Simulation summary

monoclinic Ta$_{2}$Te$_{3}$ (#12); rev-vdW-DF2; V/N 26.3 A^3/atom; vs experimental value: volume = 25.83 Å³/atom (diffraction)
tetragonal BiY$_{2}$O$_{2}$ (#139); MACE-MPA-0 (machine-learned potential); V/N 20.5 A^3/atom
orthorhombic MoGe (#62); r²SCAN; V/N 16.1 A^3/atom
Cd3Hg2ZnTe6 (P3m1); PET-OMat-S+D3(BJ) (machine-learned potential); V/N 33.8 A^3/atom
tetragonal Al$_{3}$Co$_{4}$ (#139); PBEsol; V/N 11.8 A^3/atom
Cu4Sn2SeSTe4 (Cm); HSE06; V/N 26.5 A^3/atom
orthorhombic Hg$_{3}$ZnSe$_{2}$Te$_{2}$ (#35); PET-MAD-S 1.6+D3(BJ) (machine-learned potential); V/N 30.1 A^3/atom
tetragonal CoRhCaP$_{2}$ (#119), pressure: 12 GPa; r²SCAN; V/N 13.8 A^3/atom
rhombohedral Sn$_{2}$SrSb$_{2}$ (#166); rev-vdW-DF2; V/N 32.6 A^3/atom
tetragonal PdNbNO (#129); BEEF-vdW; V/N 11.2 A^3/atom
monoclinic VBaI$_{4}$ (#10); vdW-DF-cx; V/N 37.8 A^3/atom
rhombohedral Sc$_{4}$As$_{3}$ (#166), pressure: 4 GPa; r²SCAN; V/N 20.3 A^3/atom
triclinic Ga$_{2}$Cu$_{2}$Se$_{2}$TeS (#1); r²SCAN; V/N 22.3 A^3/atom
tetragonal Zn$_{4}$Cu$_{3}$Ag (#123), uniaxial strain ∥ [001]: +1.5%; r²SCAN; V/N 13.3 A^3/atom
monoclinic Sn$_{2}$Ag$_{3}$Cu$_{3}$Sb$_{2}$ (#6); LDA; V/N 18.5 A^3/atom
trigonal TiTa$_{2}$Ge$_{3}$C$_{6}$ (#156); r²SCAN; V/N 12.9 A^3/atom
orthorhombic HfAgScS$_{4}$ (#74), uniaxial strain ∥ [010]: -2%; PBEsol; V/N 21.0 A^3/atom
orthorhombic HgPbSe$_{2}$ (#38); r2SCAN+rVV10; V/N 26.3 A^3/atom
cubic BiInCs$_{2}$Br$_{6}$ (#225); r²SCAN; V/N 41.1 A^3/atom
rhombohedral B$_{7}$As$_{3}$Sb$_{4}$ (#146), (0001) biaxial strain, ε = -1.2%; r²SCAN; V/N 15.8 A^3/atom
tetragonal Co$_{5}$NbTi$_{4}$ (#123), pressure: 4 GPa; MACE-MPA-0 (machine-learned potential); V/N 13.2 A^3/atom
hexagonal SnPdSc (#189), uniaxial strain ∥ [0001]: +2%; r²SCAN; V/N 19.6 A^3/atom
trigonal Zr$_{3}$HfSb$_{2}$P$_{2}$ (#156); PBEsol; V/N 20.5 A^3/atom
Li2HgSiSSe3 (Cm), Cm order with 50% unlike pairs; PBEsol; V/N 23.2 A^3/atom